Simulation summary

DFT (PBE) predicts that AgInCr2O8 (#82) (-0.8% (001) biaxial strain) (remark: doubtful) has a calculated smallest direct gap of 0.504 eV.
SCAN predicts that MgCdGe2O4 (#99) has a calculated smallest direct gap of 1.290 eV.
revPBE gives TiO2 (P3221) a calculated smallest direct gap of 3.570 eV. Measurements on TiO2 (anatase, I41/amd) find a smallest direct gap of 3.98 eV (experiment quoted from earlier work).
DFT (PBEsol) gives InGaAl2Sb4 (P-4m2) a calculated smallest direct gap of 0.215 eV.
DFT (PBEsol) predicts that a 2D sheet of PtS2 has a calculated smallest direct gap of 1.891 eV.
GW (G0W0 from PBE) predicts that InBNP (#187) has a calculated smallest direct gap of 1.148 eV.
r2SCAN meta-GGA gives MgGeO3 (#8) (+1% uniaxial strain parallel to [100]) a calculated smallest direct gap of 0.861 eV. Experimentally, unstrained MgGeO3 (Pbca) has an optical gap of 5.68 eV (polycrystal, 295 K, diffuse reflectance).
WC gives HfTiO4 (#115) (lattice parameters set to HfSnO4 values) a calculated smallest direct gap of 2.291 eV.
r2SCAN meta-GGA predicts that SnSi7 (#215) has a calculated smallest direct gap of 0.390 eV.
DFT-LDA predicts that marcasite-type OsAs2 ((010) in-plane biaxial strain of +1.5%, no out-of-plane cell relaxation) has a calculated smallest direct gap of 0.800 eV.
PBE+D3(BJ) gives Al8P7As (Cm) a calculated smallest direct gap of 0.657 eV.
DFT (PBEsol) gives Zr3Si3N8 (#174) a calculated smallest direct gap of 2.070 eV.
TPSS predicts that CaPbTe2 (#123) has a calculated smallest direct gap of 1.142 eV.
DFT (PBEsol) predicts that hexagonal Rb3Sb (remark: doubtful: the gap is so narrow that the bands may be crossed or inverted) has a calculated smallest direct gap of 0.243 eV. As measured, Rb3Sb (β, Fm-3m) has a band gap of 1.0 eV.
PBEsol+U predicts that SnZn3Zr4O12 (#204) (lattice parameters set to SnZn3Ti4O12 values) has a calculated smallest direct gap of 3.410 eV.
HSE06@PBE predicts that SnSi5C6 (#156) (-4.5% (0001) biaxial strain) has a calculated smallest direct gap of 2.473 eV.